How well do first-principles methods describe durangite (NaAl(AsO4)F)?

Volume
- calculated, SevenNet-l3i5+D3(BJ) (machine-learned potential): 11.25 Å³/atom
- calculated, r2SCAN: 11.05 Å³/atom
- calculated, PBEsol: 11.28 Å³/atom
- calculated, r2SCAN+rVV10: 10.92 Å³/atom
- calculated, HSE06: 11.19 Å³/atom
- expt.: 10.93 Å³/atom (diffraction)

Density
- calculated, r2SCAN: 3.91 g/cm³
- calculated, r2SCAN+rVV10: 3.95 g/cm³
- calculated, HSE06: 3.857 g/cm³
- expt.: 3.92 g/cm³ (durangite, monoclinic, calculated from X-ray cell)